crystal & space group & functional & remark & formation enthalpy [eV/atom] & experiment \\
\hline
ordered MnAl₀.₇₅In₀.₂₅ & #139 & MACE-MPA-0 (machine-learned potential) & doubtful: it relaxed to a cell whose proportions differ from the given one's by over 8% & -0.1 & - \\
hexagonal BaCl₂ & - & optB88-vdW & - & -2.9 & BaCl2 (Pnma): formation enthalpy -860 kJ/mol (standard enthalpy, from Born-Haber cycle data) \\
PdIn₂ & #166 & PET-MAD-S 1.6 (machine-learned potential) & - & -0.3 & - \\
Ti₄C₃N & #123 & DFT-PBEsol & doubtful: two programs disagree under PBEsol & -1.2 & - \\
Ag₂ScPd₂ & #12 & DFT-HSE06 & - & -0.6 & - \\
HgSnAs₂ & #122 & DFT-r2SCAN & - & -0.1 & - \\
Sr2Sc3InO8 & Cm & BLYP & doubtful: it includes the strain energy of another functional's geometry & -3.1 & - \\
NiB & #62 & SCAN & - & -0.2 & NiB (Cmcm): formation enthalpy -46 kJ/mol (quoted from thermochemical reference data) \\